{"compound": "KTlCr2F6", "space_group": "Fm-3m", "system": "+3% biaxial strain in the (001) plane, other dimensions held", "method": "AM05", "calculated bandgap energy [eV]": 0.00}
{"compound": "HfTi2N3", "space_group": "I4/mmm", "method": "GGA-PBEsol", "volume per atom [Å^3/atom]": 10.1}
{"compound": "ZnSiN2", "space_group": "R3m", "system": "pressurized to 5 GPa", "method": "r2SCAN meta-GGA", "hole effective mass mh* harmonically averaged over directions [m₀]": 0.708}
{"compound": "NaBa4Sb3O", "space_group": "I4/mcm", "method": "MACE-MPA-0+D3(BJ) (machine-learned potential)", "remark": "without LO-TO splitting", "maximum zone-center phonon frequency (no LO-TO splitting) [cm⁻¹]": 287}
{"compound": "Te", "space_group": "C2/m", "method": "PET-MAD-S 1.6 (machine-learned potential)", "remark": "doubtful: it relaxed to a cell whose proportions differ from the given one's by over 8%", "volume per atom [Å^3/atom]": 32.5, "experiment": "Te (P3121): volume = 33.99 Å³/atom (diffraction)"}
{"compound": "anatase-type ZrO2", "method": "PET-OMAD-S (machine-learned potential)", "lowest optical phonon frequency at Γ (imaginary shown as negative) [cm⁻¹]": 119.8}
{"compound": "Ga4P2AsSb", "space_group": "Cm", "method": "GGA-PBEsol", "volume per atom [Å^3/atom]": 22.7}
{"compound": "In4Ga2P3Sb2As", "space_group": "Cm", "method": "vdW-DF-cx", "volume per atom [Å^3/atom]": 27.6}
{"compound": "NaLaTi2O6", "space_group": "Amm2", "method": "GGA-PBEsol", "calculated bandgap energy [eV]": 1.94}
{"compound": "HfZr2CrF12", "space_group": "R-3m", "method": "GGA-PBEsol", "volume per atom [Å^3/atom]": 17.9}
{"compound": "KAlHf2O6", "space_group": "Fm-3m", "method": "MACE-MPA-0 (machine-learned potential)", "bulk modulus K [GPa]": 144}
{"compound": "NaCsSe", "space_group": "P4/nmm", "method": "r2SCAN+rVV10", "volume per atom [Å^3/atom]": 37.1, "experiment": "volume = 33.56 Å³/atom (diffraction)"}
{"compound": "In2GaNAs2", "space_group": "P3m1", "system": "pressurized to 1.5 GPa", "method": "PET-OMAD-S (machine-learned potential)", "volume per atom [Å^3/atom]": 21.8}
{"compound": "NaSn3", "space_group": "Pm-3m", "system": "+1.2% [001] uniaxial strain", "method": "GGA-PBEsol", "lowest optical phonon frequency at Γ (imaginary shown as negative) [cm⁻¹]": 43.46}
{"compound": "In5AlAs2Sb4", "space_group": "P3m1", "method": "r2SCAN+rVV10", "calculated bandgap energy [eV]": 0.00}
{"compound": "Li2Pt7Pd7", "space_group": "C2", "method": "PET-OMat-S (machine-learned potential)", "VRH shear modulus G [GPa]": 58.74, "VRH-averaged elastic modulus E [GPa]": 158.2}